Within HISS, Zr substituting for Ba in Ba2Mg3Ag in R-3m (1 in 8) is found to have a DOS within ~0.4 eV of E_F of 0.706 states/eV per atom.
Within r2SCAN, Ga substituting for Pt (next to 4 Au and 8 Pt) in Pt6AuIn in P4/mmm (1 in 24) is found to have a lattice parameter a of 4.024 angstrom, a c of 7.919 angstrom, a ⟨d⟩ from the doped site to its 12 NNs of 2.811 angstrom and a relative change in volume per atom of -0.027 %.
Within PET-OMAD-S (machine-learned potential), the (110) facet of W5RuPt4 in P4/mmm (thickness t = 7.7 Å) is found to have a surface energy γ of 3.0 J/m2.
Within HSE06, Ti replacing Al (Ti(Al)) (site 1 of 2) in InAl2As3 in Cc (substituted fraction x = 1/12) is found to have a substitutional energy of 0.5 eV.
A neutral Fe monovacancy (V(Fe)) in Fe12PtPd3 in Im-3m (32 atoms per supercell, pure elements as reference) was studied in r2SCAN, where its defect formation enthalpy ΔH_f equals 1.3 eV.
A sheet of TiTe2 in P6_3mc (1-layer-thick film) was studied in HSE12s+SOC, where its computed electronic band gap equals 0.0 eV. As measured, bulk TiTe2 (P-3m1) has a band gap of 0 eV (metallic, no gap).
Within HISS, Pd5Au2Cu in Pbam is found to have a DOS within ~0.4 eV of E_F of 0.466 states/eV per atom.
Within PBEsol, LaAuAl in Imm2 is found to have a frequency of the lowest Γ-point optical mode (negative values denote imaginary frequencies) of 51.32 cm^-1.
IrRh3Al12 in Imm2 was studied in PBEsol, where its DOS within ~0.4 eV of E_F equals 0.225 states/eV per atom and its mixing energy relative to IrAl3 and RhAl3 in the P63/mmc structure equals 1.778 meV per atom.
The (010) facet of CsAu2P in Cmcm (thickness t = 21.6 Å) was studied in HSE06, where its E_vac − E_CBM equals 1.8 eV.
The (100) surface of YFe4As2 in P42/mnm (10.7 Å film) was studied in r2SCAN, where its DOS within ~0.2 eV of E_F equals 0.529 states/eV per atom, its spin polarisation near the Fermi level equals -44.86 % and its highest spin moment of any atom equals 3.047 Bohr magnetons.
A sheet of ZnSbI in Cmcm (2L) was studied in TASK, where its E_vac − E_CBM equals 3.6 eV.
The (10-10) facet of BaPd2Ga in P6_3/mmc (thickness t = 11.4 Å) was studied in r2SCAN, where its surface energy γ equals 1.1 J/m2.
Within HSE06+D3(BJ), Sc replacing In (Sc(In)) in β-InSe (substituted fraction x = 1/16) is found to have a computed maximum gap around the Fermi energy of 1.108 eV and a computed HOMO-LUMO gap of 1.108 eV. Measurements on undoped InSe (P63/mmc) find a band gap of 1.28 eV.
N replacing O (N(O)) (site 2 of 4) in KIO3 in R3 (substituted fraction x = 1/24) was studied in LDA, where its net μ_spin per cell equals 1 Bohr magnetons and its highest spin moment of any atom equals 0.866 Bohr magnetons.
YZr5N6 in C2/m was studied in PET-OMat-S (machine-learned potential), where its Hill shear modulus equals 136.9 GPa, its Hill-averaged Young's modulus equals 340.6 GPa, its Hill-averaged Poisson ratio equals 0.244, its v_L (polycrystal) equals 7.612 km/s, its isotropic aggregate V_S equals 4.429 km/s and its Debye temperature (elastic) equals 630.8 K.
Within PBEsol, Cu substituting for Zn (6-fold site) in NiZn2O4 in Imma (1 in 8) is found to have a substitutional energy of 1.5 eV.
Ta replacing Y (Ta(Y)) (15-fold site) in Mn5Si3-type Y5Si3 (substituted fraction x = 1/20) was studied in r2SCAN+SOC (remark: doubtful: it includes the strain energy of another functional's geometry), where its substitutional energy equals 2.1 eV.
Ni replacing Co (Ni(Co)) in Ca2CoCuN2 in Pmmm (substituted fraction x = 1/4) was studied in PBEsol (remark: doubtful: the moment doesn't fit the electron count, so bands are partly filled on this k-mesh), where its DOS within ~0.4 eV of E_F equals 0.386 states/eV per atom, its spin polarisation near the Fermi level equals -1.49 %, its net μ_spin per cell equals 0.533 Bohr magnetons and its highest spin moment of any atom equals 0.790 Bohr magnetons.
Within LDA, Pd5BiSe in P4/mmm is found to have a DOS within ~0.4 eV of E_F of 0.617 states/eV per atom.
Within HSE06, a neutral Ca monovacancy (V(Ca)) (next to 12 Au and 4 Sn) in Ca3Au8Sn3 in P-1 (28 atoms per supercell, pure elements as reference) (remark: doubtful: it includes the strain energy of another functional's geometry) is found to have a defect formation enthalpy ΔH_f of 3.0 eV.
A neutral Ir vacancy in Hf2TaIr in P4/mmm (32-atom cell) was studied in rev-vdW-DF2, where its DOS within ~0.4 eV of E_F equals 0.874 states/eV per atom.
The (001) surface of Ra2PdO3 in Immm (13.5 Å film) was studied in PET-MAD-S 1.6 (machine-learned potential), where its surface energy γ equals 0.4 J/m2.
Within r2SCAN, a neutral O monovacancy (V(O)) (3-fold site) in Sr2Fe3O3S2 in Pbam (40-site supercell) is found to have a DOS within ~0.4 eV of E_F of 0.260 states/eV per atom, a spin polarisation near the Fermi level of -67.39 %, a net μ_spin per cell of 45.2 Bohr magnetons and a highest spin moment of any atom of 3.518 Bohr magnetons.